Computed values

We ran PBEsol on ordered PbS0.5Se0.5 (space group P4/mmm, no. 123) (+3% [001] uniaxial strain) and found that its volume is 27.7 Å3/atom.
When PdNi3Si4 (space group Pm) (+3.6% uniaxial strain along [001]) is calculated with r2SCAN, the volume is 12.8 Å3/atom.
We ran GFN1-xTB (tight binding) on AlGa2As3 (space group Imm2, no. 44) and found that its volume is 23.2 Å3/atom.
We ran EAM (force field) on AlNi (space group R-3m) (remark: doubtful: it relaxed to a cell whose proportions differ from the given one's by over 8%) and found that its volume is 13.8 Å3/atom. As measured, AlNi (Pm-3m) has a volume of 11.96 Å³/atom (diffraction).
When PbSi2C3 (space group P63mc) is calculated with PET-OMat-S (machine-learned potential), the volume is 13.0 Å3/atom.
We ran GFN1-xTB (tight binding) on AlB5N4As2 (space group P3m1, no. 156) and found that its volume is 11.0 Å3/atom.
We ran PBE on InAl2P3 (space group P3m1, no. 156) (6 GPa) and found that its volume is 21.1 Å3/atom.
We ran SevenNet-0 (machine-learned potential) on MgZn5O6 (space group Cm) and found that its volume is 12.4 Å3/atom.
We ran MACE-MPA-0 (machine-learned potential) on CoAsO3 (space group R3c) (+1% biaxial strain in the (0001) plane) (remark: doubtful: it relaxed to a cell whose proportions differ from the given one's by over 8%) and found that its volume is 14.1 Å3/atom.
We ran PET-OMat-S (machine-learned potential) on Cd3HgZn2S6 (space group Cm, no. 8) (-1.2% [100] uniaxial strain) and found that its volume is 24.1 Å3/atom.
When molybdenum mononitride (MoN) (space group P63/mmc, no. 194) is calculated with r2SCAN, the volume is 10.0 Å3/atom. Experiment gives MoN (P63mc) a volume of 10.01 Å³/atom (diffraction).
We ran MS2 on YScAlN3 (space group C2/m, no. 12) and found that its volume is 11.7 Å3/atom.
When KTaO3 (space group Pm-3m) (at 4 GPa) is calculated with PET-OMat-S (machine-learned potential), the volume is 12.8 Å3/atom. When KTaO3 (Pm-3m) at ambient pressure is measured, the volume is 12.69 Å³/atom (298 K, diffraction).
We ran PBEsol on ordered In0.2Ga0.8Sb (space group R3m, no. 160) (-1.5% [0001] uniaxial strain) and found that its volume is 29.6 Å3/atom.
When MoSeTe (space group P-6m2, no. 187) is calculated with optB88-vdW, the volume is 23.8 Å3/atom.
When Pd2Ni6Ge7Si (space group Pm) (+1% biaxial strain in the (001) plane) is calculated with r2SCAN, the volume is 14.0 Å3/atom.
We ran PET-OMat-S (machine-learned potential) on RbZr2PCl6 (space group P4/mmm) and found that its volume is 27.2 Å3/atom.
We ran PET-MAD-S 1.6 (machine-learned potential) on karrooite (magnesium dititanate) (5 GPa) and found that its volume is 11.1 Å3/atom. Experiment gives MgTi2O5 (Cmcm) at ambient pressure a volume of 11.37 Å³/atom (diffraction).
When Nb3AsP2 (space group Cm, no. 8) (ε_biax = +2% in the (010) plane) is calculated with PET-MAD-S 1.6 (machine-learned potential), the volume is 16.9 Å3/atom.
We ran r2SCAN on Cu6SeS5 (space group Cm) (-1.6% biaxial strain in the (010) plane) and found that its volume is 16.9 Å3/atom.
When CdZnSn2O6 (space group R3) is calculated with PBEsol, the volume is 12.2 Å3/atom.
When rock salt indium(III) nitride (relaxed from the rocksalt structure) is calculated with PET-OMAD-S (machine-learned potential), the volume is 12.6 Å3/atom. As measured, InN (P63mc) has a volume of 15.39 Å³/atom (diffraction).
When Ga2AlBP4 (space group Cm, no. 8) is calculated with LDA, the volume is 17.5 Å3/atom.
We ran PBEsol on Ga4Sb3Bi (space group Cc, no. 9) and found that its volume is 29.3 Å3/atom.
When PtPd2NiSi4 (space group Pm) (-1% uniaxial strain along [100]) is calculated with MACE-MPA-0 (machine-learned potential), the volume is 14.2 Å3/atom.
We ran PBEsol on L10 PdZn (space group P4/mmm) and found that its volume is 13.7 Å3/atom. As measured, it has a volume of 14.06 Å³/atom (diffraction).
When BiSbAs2O8 (space group Pm) is calculated with rVV10, the volume is 15.1 Å3/atom.
We ran PET-OMat-S (machine-learned potential) on CaHfCd6 (space group P4/mmm, no. 123) (-1.6% [100] uniaxial strain) and found that its volume is 23.0 Å3/atom.
We ran PBEsol on 3R-calcium disilicide (space group R-3m, no. 166) (ε_biax = +1.2% in the (0001) plane) and found that its volume is 22.3 Å3/atom. Experimentally, unstrained CaSi2 (P-3m1) has a volume of 22.25 Å³/atom (diffraction).
When Cd2ZnSeTe2 (space group Imm2, no. 44) (ε_biax = +2% in the (100) plane) is calculated with SevenNet-0 (machine-learned potential), the volume is 32.4 Å3/atom.
We ran AM05 on lanthanum lutetium oxide (LaLuO3) (space group P3m1, no. 156) and found that its volume is 14.1 Å3/atom.
When Ga2CS (space group P3m1, no. 156) (ε_biax = +3.6% in the (10-10) plane) is calculated with PET-MAD-S 1.6 (machine-learned potential), the volume is 17.0 Å3/atom.